DFT results

DFT-LDA gives trigermanium tetranitride (#220) (remark: without LO-TO splitting) a highest-frequency Γ mode without LO–TO splitting of 854 cm^-1. When Ge3N4 (Fd-3m) is measured, the highest zone-centre phonon is 856 cm⁻¹ (powder, Raman spectroscopy). MACE-MPA-0 (machine-learned potential) predicts that CdNiCs<sub>6</sub>O<sub>2</sub> (#187) (remark: without LO-TO splitting) has a highest-frequency Γ mode without LO–TO splitting of 234 cm^-1. DFT-LDA gives rock-salt zinc telluride (#225) (remark: without LO-TO splitting) a highest-frequency Γ mode without LO–TO splitting of 91 cm^-1. Experimentally, ZnTe (zinc blende, F-43m) has a highest zone-centre phonon of 177 cm⁻¹ (single crystal, 300 K, off-resonance Raman). SevenNet-l3i5 (machine-learned potential) gives Al2CO (R3m) (on the lattice of Ga2CO) (remark: without LO-TO splitting) a highest-frequency Γ mode without LO–TO splitting of 728 cm^-1. DFT (PBEsol) predicts that CuP2 (P21/c) (+1.6% uniaxial strain along [010]) (remark: without LO-TO splitting) has a highest-frequency Γ mode without LO–TO splitting of 484 cm^-1. When CuP2 (monoclinic, P21/c) is measured, the highest zone-centre phonon is 496 cm⁻¹ (film, 300 K, Raman). DFT (PBEsol) predicts that ZrHfO<sub>3</sub>Se (#25) (remark: without LO-TO splitting) has a highest-frequency Γ mode without LO–TO splitting of 609 cm^-1. PW91 gives PdNiSi (#216) (remark: without LO-TO splitting) a highest-frequency Γ mode without LO–TO splitting of 339 cm^-1. Stillinger-Weber (force field) predicts that ZnCd<sub>6</sub>S<sub>7</sub> (#8) (remark: without LO-TO splitting) has a highest-frequency Γ mode without LO–TO splitting of 423 cm^-1. PET-OMAD-S (machine-learned potential) predicts that Pd<sub>5</sub>Ca (#191) (remark: without LO-TO splitting) has a highest-frequency Γ mode without LO–TO splitting of 283 cm^-1. PET-OMAD-S (machine-learned potential) predicts that IrMoGe<sub>2</sub> (#4) (remark: without LO-TO splitting) has a highest-frequency Γ mode without LO–TO splitting of 295 cm^-1. MACE-MPA-0+D3(BJ) (machine-learned potential) predicts that gallium(III) antimonide (#216) (on the lattice of InSb) (remark: without LO-TO splitting) has a highest-frequency Γ mode without LO–TO splitting of 163 cm^-1. In experiments on unstrained GaSb (zinc blende, F-43m), the highest zone-centre phonon is 225.6 cm⁻¹ (Raman scattering). optB88-vdW predicts that B2 FeRh (Pm-3m) (remark: without LO-TO splitting) has a highest-frequency Γ mode without LO–TO splitting of 176 cm^-1. MACE-MPA-0 (machine-learned potential) predicts that CoRu (P2/m) (remark: without LO-TO splitting) has a highest-frequency Γ mode without LO–TO splitting of 208 cm^-1. DFT (PBE) predicts that ordered Ga<sub>0.5</sub>Al<sub>0.5</sub>Sb (#115) (remark: without LO-TO splitting) has a highest-frequency Γ mode without LO–TO splitting of 313 cm^-1. PET-OMat-S (machine-learned potential) predicts that Pb<sub>3</sub>Ba<sub>3</sub>P<sub>4</sub>S<sub>16</sub> (#12) (remark: without LO-TO splitting) has a highest-frequency Γ mode without LO–TO splitting of 567 cm^-1. GFN1-xTB (tight binding) gives Al<sub>5</sub>In<sub>2</sub>P<sub>7</sub> (#160) (remark: without LO-TO splitting) a highest-frequency Γ mode without LO–TO splitting of 407 cm^-1. MACE-MPA-0 (machine-learned potential) gives FeMnLa (#74) (remark: without LO-TO splitting) a highest-frequency Γ mode without LO–TO splitting of 176 cm^-1. rigid-ion Morse (force field) gives MnMgO<sub>2</sub> (#166) (remark: not the ground state; without LO-TO splitting) a highest-frequency Γ mode without LO–TO splitting of 649 cm^-1. PET-OMat-S+D3(BJ) (machine-learned potential) gives Al<sub>2</sub>Ga<sub>5</sub>InP<sub>8</sub> (#8) (remark: without LO-TO splitting) a highest-frequency Γ mode without LO–TO splitting of 458 cm^-1. PET-OMat-S (machine-learned potential) gives Sr2GaPN4 (P4mm) (remark: without LO-TO splitting) a highest-frequency Γ mode without LO–TO splitting of 974 cm^-1. DFT (PBEsol) predicts that VN (P63/mmc) (-1% biaxial strain in the (0001) plane) (remark: without LO-TO splitting) has a highest-frequency Γ mode without LO–TO splitting of 727 cm^-1. PET-MAD-S 1.6 (machine-learned potential) gives Al2AsSb (R3m) (-1% uniaxial strain along [11-20]) (remark: without LO-TO splitting) a highest-frequency Γ mode without LO–TO splitting of 354 cm^-1. DFT (r2SCAN) gives ZrSiC<sub>2</sub> (#160) (+2.25% uniaxial strain along [0001], other dimensions held) (remark: without LO-TO splitting) a highest-frequency Γ mode without LO–TO splitting of 738 cm^-1. DFT (PBEsol) gives ordered Sn<sub>0.25</sub>Ge<sub>0.75</sub> (#156) (remark: without LO-TO splitting) a highest-frequency Γ mode without LO–TO splitting of 266 cm^-1. EAM (force field) predicts that Al<sub>5</sub>Cu<sub>3</sub>Co (#10) (remark: without LO-TO splitting) has a highest-frequency Γ mode without LO–TO splitting of 334 cm^-1. DFT (PBE) gives YAlPAs (R3m) (on the lattice of InAlPAs) (remark: without LO-TO splitting) a highest-frequency Γ mode without LO–TO splitting of 365 cm^-1. rigid-ion Morse (force field) predicts that SnGeSi<sub>2</sub>O<sub>8</sub> (#35) (remark: without LO-TO splitting) has a highest-frequency Γ mode without LO–TO splitting of 985 cm^-1. DFT (PBEsol) predicts that Ti<sub>4</sub>ZrHfN<sub>6</sub> (#12) (remark: without LO-TO splitting) has a highest-frequency Γ mode without LO–TO splitting of 584 cm^-1. DFT (r2SCAN) predicts that a two-dimensional crystal of ordered W<sub>0.5</sub>Mo<sub>0.5</sub>Se<sub>2</sub> (remark: without LO-TO splitting) has a highest-frequency Γ mode without LO–TO splitting of 342 cm^-1. SevenNet-0 (machine-learned potential) predicts that titanium orthosilicate (#3) (remark: without LO-TO splitting) has a highest-frequency Γ mode without LO–TO splitting of 1126 cm^-1. DFT (r2SCAN) gives ordered Ge<sub>0.25</sub>Si<sub>0.75</sub>O<sub>2</sub> (#71) (+6.75% shear strain between [010] and [100]) (remark: without LO-TO splitting) a highest-frequency Γ mode without LO–TO splitting of 945 cm^-1. DFT (PBEsol) predicts that Sc2AlN3 (Immm) (remark: without LO-TO splitting) has a highest-frequency Γ mode without LO–TO splitting of 624 cm^-1.